MoSeTe, two-dimensional crystal, +2.4% equibiaxial in-plane strain
functional: PBEsol
calculated energy band gap: 1.10 eV

tetragonal AlTlSe$_{2}$ (I4/mcm, tetragonal)
functional: LDA
calculated energy band gap: 0.15 eV

trigonal IrTe$_{2}$ (P-3m1, trigonal), (11-20) in-plane biaxial strain of +1.5%
functional: PBE
calculated energy band gap: 0.00 eV
lab value: unstrained IrTe2 (C2/m): band gap 0 eV (a metal, no gap)

orthorhombic TiSiO$_{4}$ (Cmmm, orthorhombic), -2.25% [100] uniaxial strain, lateral dimensions fixed
functional: PBE
calculated energy band gap: 1.06 eV

Pb2HfTiO6 (I4/m), -0.8% biaxial strain in the (001) plane
functional: HSE06
calculated energy band gap: 3.43 eV

NbNBr (Pmn21), +1% uniaxial strain along [100]
functional: rev-vdW-DF2
calculated energy band gap: 0.00 eV

HgGeBr$_{5}$Cl, two-dimensional crystal
functional: PBEsol
calculated energy band gap: 1.52 eV

Zn4AlVO8 (P2/m), +2.4% uniaxial strain along [001]
functional: PBE
calculated energy band gap: 0.64 eV

monoclinic SiO$_{2}$ (C2, monoclinic), +1.5% biaxial strain parallel to (001), zero out-of-plane strain
functional: HSE06@PBE
calculated energy band gap: 7.33 eV
lab value: unstrained SiO2 (phase not stated): band gap 9.1 eV (298 K)

rhombohedral MgO$_{2}$ (R-3m, rhombohedral)
functional: PBE
calculated energy band gap: 2.35 eV
lab value: MgO2 (Pa-3): optical gap 4.41 eV (nanostructure, UV-Vis absorption)

monoclinic NbSb$_{2}$ (C2/m, monoclinic)
functional: r²SCAN
calculated energy band gap: 0.00 eV

tetragonal SnCdSe$_{2}$ (P4/nmm, tetragonal)
functional: LDA
calculated energy band gap: 0.00 eV

tetragonal TiSnPb$_{2}$O$_{6}$ (P4/mmm, tetragonal)
functional: WC
calculated energy band gap: 1.80 eV

SnTaS2Te2, sheet
functional: PBEsol+SOC
calculated energy band gap: 0.00 eV

orthorhombic Pb$_{8}$SSe$_{7}$ (Amm2, orthorhombic), +1% [100] uniaxial strain
functional: r2SCAN+rVV10
calculated energy band gap: 0.56 eV

cubic V$_{2}$Ti (Fd-3m, cubic), -1.5% [111] uniaxial strain
functional: rev-vdW-DF2
calculated energy band gap: 0.00 eV

monoclinic ZnSiO$_{3}$ (C2/m, monoclinic)
functional: HSE06@PBE
calculated energy band gap: 4.50 eV

cubic B$_{4}$SbAs$_{3}$ (P-43m, cubic)
functional: GFN1-xTB (tight binding)
calculated energy band gap: 1.09 eV

trigonal AlGa$_{2}$N$_{3}$ (P3m1, trigonal), +1.5% biaxial strain parallel to (0001), zero out-of-plane strain
functional: HSE06@PBE
calculated energy band gap: 3.50 eV
lab value: AlGa2N3 (alloy, P63mc): band gap 4.09 eV (film, photoluminescence peak)

orthorhombic SnGeN$_{2}$ (Ima2, orthorhombic), (001) in-plane biaxial strain of +1.5%
functional: r²SCAN
calculated energy band gap: 0.90 eV

Cd2AsBr (P3m1), lattice fixed to that of Cd2AsI
functional: B3LYP
calculated energy band gap: 0.46 eV

cubic Pd$_{3}$Gd (Pm-3m, cubic)
functional: PBE
calculated energy band gap: 0.00 eV

trigonal Cd$_{4}$SrBaAs$_{4}$ (P-3m1, trigonal), pressure: 1 GPa
functional: PBE0@PBE
calculated energy band gap: 1.47 eV

orthorhombic ZrHfN (Cmmm, orthorhombic), pressure: 4 GPa
functional: rev-vdW-DF2
calculated energy band gap: 0.00 eV